{"formula": "DyFeO3 orthoferrite", "xc": "BLYP", "electronic contribution to the dielectric constant": 11.9}
{"formula": "K2CrO4", "sg": "No. 62", "case": "r2SCAN+rVV10 optimized structure", "xc": "r²SCAN", "electronic contribution to the dielectric constant": 2.75}
{"formula": "TbPO4", "sg": "I41/amd", "xc": "HSEsol", "electronic contribution to the dielectric constant": 3.07}
{"formula": "cubic BaZrO3", "measured": "electronic permittivity = 4", "xc": "RPBE", "electronic contribution to the dielectric constant": 4.85}
{"formula": "Si", "measured": "electronic permittivity = 12", "xc": "LDA", "electronic contribution to the dielectric constant": 13.3}
{"formula": "HoFeO3", "sg": "No. 62", "xc": "HSEsol", "electronic contribution to the dielectric constant": 5.04}
{"formula": "cubic Na2WO4", "xc": "PBE+U", "electronic contribution to the dielectric constant": 2.80}
{"formula": "bixbyite In2O3", "sg": "Ia-3", "measured": "electronic permittivity = 4.6 (bixbyite)", "xc": "HSEsol", "electronic contribution to the dielectric constant": 4.02}
{"formula": "cubic BaF2", "sg": "No. 225", "measured": "electronic permittivity = 2.09", "xc": "PBE+D3", "electronic contribution to the dielectric constant": 2.36}
{"formula": "1:2 ordered perovskite Ba3MgNb2O9", "xc": "PBEsol", "electronic contribution to the dielectric constant": 4.93}
{"formula": "YVO4", "sg": "I41/amd", "xc": "BLYP", "electronic contribution to the dielectric constant": 4.14}
{"formula": "NiO", "sg": "Fm-3m", "measured": "electronic permittivity = 5.7 (298 K)", "xc": "PBE+U", "electronic contribution to the dielectric constant": 5.57}
{"formula": "body-centered tetragonal NbO2", "sg": "No. 88", "measured": "electronic permittivity = 7.4 (low-temperature tetragonal, along c, 298 K, IR reflectance oscillator fit)", "xc": "r2SCAN0", "electronic contribution to the dielectric constant": 6.29}
{"formula": "monoclinic Li2CO3", "case": "r2SCAN+rVV10 optimized structure", "xc": "r²SCAN", "electronic contribution to the dielectric constant": 2.36}
{"formula": "rutile ZnF2", "sg": "P42/mnm", "case": "on the r2SCAN structure", "xc": "PBEsol", "remark": "on the structure from r²SCAN", "electronic contribution to the dielectric constant": 2.61}
{"formula": "LiI", "sg": "Fm-3m", "measured": "electronic permittivity = 3.8 (tabulated)", "xc": "BLYP", "electronic contribution to the dielectric constant": 3.79}
{"formula": "wurtzite ZnO", "sg": "P63mc", "case": "on the r2SCAN+rVV10 structure", "measured": "electronic permittivity = 3.7 (wurtzite, 298 K)", "xc": "r²SCAN", "electronic contribution to the dielectric constant": 4.35}
{"formula": "paraelectric SbSI", "measured": "SbSI (phase not stated): electronic permittivity = 10 (along c, 295 K)", "xc": "HSE06+D3", "electronic contribution to the dielectric constant": 9.67}
{"formula": "ReO3-type ScF3", "case": "r2SCAN-optimized structure", "xc": "r2SCAN with independent particles and HSE06's gap", "electronic contribution to the dielectric constant": 2.01}
{"formula": "BaFeF4", "sg": "No. 36", "xc": "PBE", "electronic contribution to the dielectric constant": 2.75}
{"formula": "wolframite-type MgMoO4", "xc": "BLYP", "electronic contribution to the dielectric constant": 4.71}
{"formula": "chalcopyrite ZnSiAs2", "sg": "I-42d", "measured": "electronic permittivity = 10.475 (along c)", "xc": "r2SCAN0", "electronic contribution to the dielectric constant": 9.41}
{"formula": "columbite-type MgNb2O6", "xc": "B3LYP", "electronic contribution to the dielectric constant": 4.28}
{"formula": "SrGa2S4", "sg": "No. 70", "xc": "HSEsol", "electronic contribution to the dielectric constant": 4.84}
{"formula": "SmAlO3 perovskite", "xc": "PBE", "electronic contribution to the dielectric constant": 4.37}
{"formula": "RbCoF3", "sg": "No. 221", "measured": "electronic permittivity = 2.18 (infrared reflectivity fit)", "xc": "RPBE", "electronic contribution to the dielectric constant": 2.89}
{"formula": "Y3Al5O12 garnet", "measured": "electronic permittivity = 3.5 (garnet)", "xc": "PBE", "electronic contribution to the dielectric constant": 3.63}
{"formula": "Bi2ZnB2O7", "sg": "No. 32", "xc": "r²SCAN", "electronic contribution to the dielectric constant": 4.28}
{"formula": "NH6AsO4", "sg": "No. 122", "xc": "HSE06+D3", "electronic contribution to the dielectric constant": 2.39}
{"formula": "cristobalite-type BPO4", "measured": "electronic permittivity = 2.7 (tetragonal I-4, single crystal, in the basal plane, 300 K, FTIR reflectivity)", "xc": "r2SCAN0", "electronic contribution to the dielectric constant": 2.42}
{"formula": "beta-LiGaO2", "measured": "electronic permittivity = 2.931 (along b, ellipsometry)", "xc": "PBE+D3", "electronic contribution to the dielectric constant": 3.34}
{"formula": "rock-salt SrO", "case": "r2SCAN+rVV10 optimized structure", "measured": "electronic permittivity = 3.2 (rock-salt)", "xc": "r²SCAN", "electronic contribution to the dielectric constant": 3.52}